Calculated properties

When rhombohedral Co3NiAl4 [R3, #146] (-1% uniaxial strain along [11-20]) is calculated with CHGNet 0.3.0 (machine-learned potential), the strain energy is 0.458 meV/atom and the tension-positive uniaxial stress is -1.228 GPa.
When TiHfCN [P4/mmm] (+1% biaxial strain in the (001) plane) is calculated with DFT (LDA), the mean atomic volume is 10.7 A^3/atom.
When rhombohedral Pb2SnTiO6 [R3m, #160] is calculated with GW (G0W0@PBE), the theoretical E_g is 3.64 eV.
When monoclinic ScInAl4N6 [Cm, #8] (-3% biaxial strain in the (001) plane) is calculated with DFT-PBE (remark: doubtful), the directionally averaged hole effective mass (harmonic mean) is 0.742 mₑ.
We ran DFT-r2SCAN on tetragonal iron [I4/mmm, #139] (-1.5% biaxial strain in the (001) plane, other dimensions held) and found that its net magnetization is 0.00 μB per atom. When Fe (bct, I4/mmm) is measured, the saturation moment per atom is 2.2 μB (40 K, 0.8 nm film on MgO(001), Au capped, polarised neutron reflection).
We ran DFT-PBEsol on orthorhombic Ta2CoAl [Pmmm, #47] and found that its heat of formation is -0.13 eV/atom.
We ran DFT-PBE on monoclinic Ca3Sc2N4 [C2/c, #15] and found that its mean atomic volume is 15.9 A^3/atom.
We ran DFT-PBEsol on hexagonal SbNbSe2Te2 [P-6m2, #187] and found that its DOS near E_F (about ±0.2 eV) is 0.662 states/eV per atom.
We ran DFT (LDA) on orthorhombic AuScZr2O6 [Pmm2, #25] (remark: doubtful: it includes the strain energy of another functional's geometry) and found that its heat of formation is -2.91 eV/atom.
We ran MACE-MPA-0+D3(BJ) (machine-learned potential) on I-gold monobromide [I4_1/amd, #141] (+1.5% biaxial strain in the (001) plane) and found that its mean atomic volume is 29.2 A^3/atom. As measured, unstrained AuBr (I41/amd) has a volume of 27.85 Å³/atom (diffraction).
When trigonal Al2GaP2As [P3m1, #156] (+3% biaxial strain in the (10-10) plane, other dimensions held) is calculated with GFN1-xTB (tight binding), the strain energy is 17.47 meV/atom and the mean in-plane stress σ_∥ (positive = tensile) is 4.036 GPa.
When MgCdZn2O4 [Amm2] is calculated with MACE-MPA-0+D3(BJ) (machine-learned potential), the mean atomic volume is 13.7 A^3/atom.
We ran PET-MAD-S 1.6 (machine-learned potential) on PbCdI4 [P4/mmm] (remark: without LO-TO splitting) and found that its highest optical phonon frequency at Γ is 107 1/cm.
When orthorhombic zinc gallium telluride [Aem2, #39] is calculated with DFT-PBEsol (remark: doubtful: it includes the strain energy of another functional's geometry), the energy difference ΔE with respect to the I-4 ordered configuration is 7.992 meV/atom.
We ran DFT-PBEsol on rhombohedral Pb3Ge3WO12 [R3, #146] (remark: doubtful) and found that its directionally averaged hole effective mass (harmonic mean) is 4.178 mₑ.
We ran DFT (LDA) on an ultrathin sheet of gallium(III) arsenide and found that its E_vac − E_VBM is 5.40 eV.
When berlinite AlPO4 [P3221] is calculated with DFT-HSE06, the theoretical direct band gap is 7.459 eV.
When hexagonal Co5Cu [P-62m, #189] is calculated with DFT-r2SCAN, the net magnetization is 1.45 μB per atom.
When trigonal CdZnSSe [P3m1, #156] (+1.5% biaxial strain in the (0001) plane, other dimensions held) is calculated with TASK, the theoretical direct band gap is 2.269 eV. In experiments on Cd0.5Zn0.5S0.5Se0.5 (wurtzite, P63mc), the band gap is 2.43 eV (film, 300 K, optical transmission).
When rhombohedral germanium monosulfide [R3m, #160] is calculated with PET-OMat-S (machine-learned potential), the C44 is 34.69 GPa, the Poisson's ratio ν_H in the Hill approximation is 0.247, the longitudinal sound speed in the polycrystalline material is 4.067 km s⁻¹, the speed of sound (shear waves, polycrystal) is 2.356 km s⁻¹ and the θ_D from elastic constants is 281.6 K.
We ran PBE+U on hexagonal EuVGe3 [P6_3/mmc, #194] and found that its mean atomic volume is 19.6 A^3/atom.
We ran DFT-PBEsol on tetragonal In4GaPAs4 [I-4m2, #119] and found that its mean atomic volume is 26.5 A^3/atom.
When rock-salt calcium telluride (+2% uniaxial strain along [001]) is calculated with GW (G0W0@PBE), the theoretical direct band gap is 3.942 eV.
When orthorhombic Hf3VO8 [Immm, #71] is calculated with DFT-PBEsol, the maximum spin magnetic moment on a single atom is 0.981 μB.